Simulation summary

Ga$_{7}$AlSb$_{8}$ in F$\bar{4}$3m by QSGW with the vertex → E$_{g}$ (QSGW with vertex corrections) 1.06 eV
Al$_{2}$GeS in I$\bar{4}$2d by QSGW with the vertex → E$_{g}$ (QSGW with vertex corrections) 2.04 eV, vertex-corrected QSGW direct band gap 2.45 eV
RbBiZnTe$_{3}$ in Cmcm by QSGW with the vertex → E$_{g}$ (QSGW with vertex corrections) 1.16 eV, vertex-corrected QSGW direct band gap 1.39 eV
elpasolite cesium sodium bismuth chloride by QSGW with the vertex → E$_{g}$ (QSGW with vertex corrections) 6.38 eV, vertex-corrected QSGW direct band gap 6.60 eV [lab value: optical gap 3.42 eV (UV-vis absorption)]